Calculated properties

At the GGA-PBEsol level, a (110)-oriented film of CoFe (thickness ≈ 10 Å, Ru substituted for the outermost Co) shows a theoretical band gap E<sub>g</sub> of 0.0 eV.
At the GGA-PBEsol level, hexagonal rhodium monoboride shows a lattice parameter a of 3.366 angstrom, a length of lattice vector c of 4.094 angstrom, a mass density of 9.405 g/cm³, an average nearest-neighbour interatomic distance of 2.121 angstrom and a shortest nearest-neighbor distance of 2.047 angstrom. In the lab, it shows a = 3.309, c = 4.224 Å (hexagonal).
According to DFT-LDA, Al<sub>2</sub>PdAg (Fm-3m) has a theoretical band gap E<sub>g</sub> of 0.0 eV.
At the GGA-PBE level, Ga<sub>3</sub>AlSc<sub>6</sub>N<sub>10</sub> (Amm2) shows a hole effective mass m<sub>h</sub>* harmonically averaged over directions of 0.307 m₀ and a mixing energy relative to Sc<sub>3</sub>Ga<sub>2</sub>N<sub>5</sub> and Sc<sub>3</sub>Al<sub>2</sub>N<sub>5</sub> in the I4/mmm structure of 0.549 meV per atom.
At the GGA-PBEsol level, MoTiSi<sub>2</sub> (P2<sub>1</sub>/m) shows a volume per atom of 14 Å^3/atom.
According to r²SCAN, the (010) facet of ordered Ga<sub>0.2</sub>Al<sub>0.8</sub>As (Cm) (film thickness 8.0 Å) has an average nearest-neighbour interatomic distance of 2.430 angstrom, an extent of the slab's atomic coordinates along the surface normal of 6.495 angstrom and a shortest nearest-neighbor distance of 2.418 angstrom.
According to r²SCAN, a (010)-oriented film of NiFeB<sub>2</sub> (ca. 7 Å thick, in the ordered crystal's own setting, outermost Fe sites occupied by Mn) has an average DOS within approximately ±0.2 eV of the Fermi level of 0.430 states/eV per atom, a spin polarization ratio near the Fermi energy of -27.79 % and a maximum local spin moment of 3.089 Bohr magnetons.
At the GGA-PBE level, indium antimonide (Cmc2<sub>1</sub>) (ε<sub>biaxial</sub> = +3.6%, strain plane (11-20)) shows a lattice parameter a of 4.594 angstrom, a lattice constant b of 8.365 angstrom and a length of lattice vector c of 7.946 angstrom.
According to vdW-DF-cx, the (11-20) surface of CdHgS2 (P3m1) (4.1 Å film) has an ionization potential of 5.9 eV.
According to GGA-PBEsol, a neutral Ti vacancy (V<sub>Ti</sub>) (site 2 of 3) in Pt<sub>4</sub>Ti<sub>4</sub>Ge<sub>3</sub>Si (Amm2) (periodic cell with 24 atoms) has a mean outward displacement of first-shell atoms from the defect site of -0.013 angstrom and a largest displacement of a host atom of 0.040 angstrom.
At the PET-OMat-S (machine-learned potential) level, a neutral In vacancy (V<sub>In</sub>) in IGZO (R3m) (28-atom host supercell, chemical potentials taken from the elemental phases) shows an E<sub>form</sub> of 8.1 eV.
According to PET-OMat-S (machine-learned potential), InGa5P3Sb3 (Pm) has a Hill-averaged shear modulus G<sub>H</sub> of 33.74 GPa, an isotropic Young's modulus in the Voigt–Reuss–Hill (VRH) scheme of 83.77 GPa and an ω<sub>max</sub>(Γ) of the simulation cell of 338.7 cm⁻¹.
According to GGA-PBEsol, a neutral H interstitial (H<sub>i</sub>) in PbFCl-type barium hydride chloride (24-atom host supercell, chemical potentials taken from the elemental phases) has an E<sub>form</sub> of 1.6 eV.
According to HSE06@PBE, ordered Sb<sub>2</sub>Se<sub>1.5</sub>S<sub>1.5</sub> (Pmn2<sub>1</sub>) has a theoretical band gap E<sub>g</sub> of 1.3 eV. Experiment gives Sb2Se1.5S1.5 (alloy, Pnma) a band gap of 1.33 eV (nanostructure, optical absorption).
At the GGA-PBE level, the (110) surface of Ta2MoCo (Fm-3m) (4.5 Å film) shows a γ<sub>surf</sub> of 2.4 J/m².
According to LAK, Zr<sub>3</sub>C<sub>2</sub>N (Immm) (remark: doubtful: it includes the strain energy of another functional's geometry) has a mixing energy relative to ZrN and ZrC in the Fm-3m structure of -67.57 meV per atom.
According to HSE06@PBE, the (111) facet of antifluorite potassium sulphide (film thickness 12.7 Å) has a theoretical smallest direct gap of 3.057 eV.
At the HSE06@PBE level, the (11-20) facet of wurtzite gallium phosphide (P6<sub>3</sub>mc) (film thickness 7.7 Å) shows a theoretical smallest direct gap of 2.587 eV. As measured, GaP (P63mc) has a band gap of 2.19 eV (nanostructure, film, 10 K, photoluminescence excitation).
According to revTPSS, SnSi<sub>2</sub>GeO<sub>8</sub> (Pm) has an effective mass of electrons of 0.30 m₀.
According to vdW-DF-cx, a substitutional Ti impurity at the Nb site (Ti<sub>Nb</sub>) in NbZrC<sub>2</sub> (R-3m) (substituted fraction x = 1/7) has an average DOS within approximately ±0.4 eV of the Fermi level of 0.300 states/eV per atom.
At the revPBE level, the (11-20) facet of ordered Cs<sub>0.5</sub>Rb<sub>0.5</sub>I (R-3m) (film thickness 5.4 Å) (remark: doubtful: it includes the strain energy of another functional's geometry) shows a γ<sub>surf</sub> of 0.1 J/m².
At the GGA-PBE level, a neutral Ge vacancy (V<sub>Ge</sub>) (site 1 of 2) in Si<sub>2</sub>CGe (P3m1) (32-atom host supercell, chemical potentials taken from the elemental phases) (remark: doubtful) shows an E<sub>form</sub> of -1.4 eV.
At the PBEsol+D3 level, a substitutional P impurity at the Te site (P<sub>Te</sub>) (next to 3 Cd and 1 Hg) in Hg<sub>2</sub>Cd<sub>3</sub>Se<sub>2</sub>Te<sub>3</sub> (R3m) (dopant: P, 16.7%) shows a theoretical ε(lowest unoccupied) − ε(highest occupied) of 0.000 eV.
According to PBE+D3(BJ), a substitutional Sb impurity at the Te site (Sb<sub>Te</sub>) (site 2 of 3) in ordered WSe<sub>1.25</sub>Te<sub>0.75</sub> (P3m1) (substituted fraction x = 1/9) has a lattice parameter a of 3.351 angstrom, a length of lattice vector c of 26.18 angstrom, an avg. dopant–NN distance (3 neighbors) of 2.773 angstrom and a change in average atomic volume of -0.475 %.
At the BKS (force field) level, the (100) facet of low cristobalite (silica) (film thickness 5.1 Å) shows a γ<sub>surf</sub> of 1.9 J/m². When SiO2 (phase not stated) is measured, the mean surface energy is 0.287 J/m².
According to r²SCAN, a substitutional Si impurity at the Al site (Si<sub>Al</sub>) (next to 6 Al and 6 Nb) in AlNbTiC (P-6m2) (substituted fraction x = 1/8) has a substitution energy E<sub>sub</sub> of 0.1 eV.
According to PBE+D3(BJ), a sheet of WSSe (R3m) (4 layers) (remark: doubtful) has a WF of 3.3 eV.
According to PBE0, neutral Cu at an interstitial site (Cu<sub>i</sub>) in TiSc<sub>2</sub>SiO<sub>7</sub> (Cm) (periodic cell with 33 atoms) has a theoretical largest spacing between adjacent energy levels near the Fermi level of 3.096 eV, a theoretical ε(lowest unoccupied) − ε(highest occupied) of 1.275 eV, a M<sub>tot</sub> per cell of 1 Bohr magnetons and a maximum local spin moment of 0.593 Bohr magnetons.
At the r2SCAN+D3(BJ) level, hafnium silicon telluride (P4/nmm) shows an average DOS within approximately ±0.4 eV of the Fermi level of 0.208 states/eV per atom.
At the GGA-PBE level, cubic barium calcium tantalum oxide BaCaTa₂O₆ (No. 225) shows an average DOS within approximately ±0.4 eV of the Fermi level of 0.231 states/eV per atom.
According to PBE+D3(BJ), a substitutional Ga impurity at the Ge site (Ga<sub>Ge</sub>) (site 2 of 4) in Si<sub>2</sub>GeN<sub>4</sub> (P1) (substituted fraction x = 1/4) (remark: doubtful: the moment doesn't fit the electron count, so bands are partly filled on this k-mesh) has a theoretical largest spacing between adjacent energy levels near the Fermi level of 3.777 eV and a theoretical ε(lowest unoccupied) − ε(highest occupied) of 0.000 eV.
At the revPBE level, a sheet of alpha-PbO (P4/nmm) (2 layers) shows an ionization potential of 4.2 eV.